{"formula": "VWCN", "sg": "Pmm2", "xc": "DFT (PBE)", "remark": "without LO-TO splitting", "top zone-centre optical mode [1/cm]": 668}
{"formula": "SrCo4Zn2", "sg": "No. 140", "xc": "DFT (PBE)", "largest local magnetic moment (spin contribution) [μB]": 1.440}
{"formula": "LaZnNO", "sg": "No. 129", "xc": "GW (G0W0 from PBEsol)", "theoretical minimum vertical band gap [eV]": 2.305}
{"formula": "WMoN2", "sg": "P63/mmc", "case": "-0.75% biaxial strain in the (0001) plane", "xc": "PET-OMat-S (machine-learned potential)", "lowest ω_opt(Γ) (< 0 if imaginary) [1/cm]": 77.36}
{"formula": "ordered InSe0.5S0.5", "sg": "No. 187", "case": "P-6m2 ordering, 0% unlike pairs", "xc": "MACE-MPA-0+D3(BJ) (machine-learned potential)", "volume [Å3/atom]": 28.8}
{"formula": "AlB3N4", "sg": "No. 44", "xc": "MACE-MPA-0 (machine-learned potential)", "remark": "doubtful: it includes the strain energy of another functional's geometry", "formation energy from the elements [eV per atom]": -0.89}
{"formula": "ordered Hf0.5Ti0.5O2", "sg": "No. 109", "xc": "DFT (PBE)", "formation energy from the elements [eV per atom]": -3.24, "measured": "HfTiO4 (orthorhombic alpha-PbO2 type, disordered, Pbcn): formation enthalpy -2034 kJ/mol (powder, 298 K, oxide-melt solution calorimetry with tabulated oxide enthalpies)"}
{"formula": "YScAl2O6", "sg": "P-3m1", "case": "+2.4% biaxial strain in the (10-10) plane, other dimensions held", "xc": "DFT-LDA", "theoretical Eg [eV]": 3.56}
{"formula": "Au3AgSn4", "sg": "P2/m", "xc": "DFT (PBEsol)", "average DOS within approximately ±0.2 eV of the Fermi level [states/eV per atom]": 0.367}
{"formula": "BiOF", "sg": "No. 70", "xc": "r2SCAN meta-GGA", "formation energy from the elements [eV per atom]": -1.94}
{"formula": "PbSrNb2O6", "sg": "No. 121", "xc": "MACE-MPA-0 (machine-learned potential)", "lowest ω_opt(Γ) (< 0 if imaginary) [1/cm]": -43.58}
{"formula": "Sn2NBr", "case": "sheet, +0.8% uniaxial strain in its plane, at right angles to a shortest lattice vector", "xc": "DFT (PBE)", "electron affinity (EA) [eV]": 4.74}
{"formula": "W3S4Se2", "case": "isolated sheet", "xc": "DFT-LDA", "remark": "doubtful", "electron affinity (EA) [eV]": 3.84}
{"formula": "Cs2InBiCl6", "sg": "No. 123", "case": "[110], [001] shear strain component = +1.5%", "xc": "r2SCAN meta-GGA", "theoretical Eg [eV]": 0.00}
{"formula": "GaTaCGe", "sg": "P3m1", "case": "at 1.5 GPa", "xc": "SevenNet-0 (machine-learned potential)", "remark": "doubtful: it relaxed to a cell whose proportions differ from the given one's by over 8%", "volume [Å3/atom]": 16.3}
{"formula": "ordered InTe0.5Se0.5", "sg": "No. 160", "xc": "PET-OMAD-S+D3(BJ) (machine-learned potential)", "remark": "without LO-TO splitting", "top zone-centre optical mode [1/cm]": 213}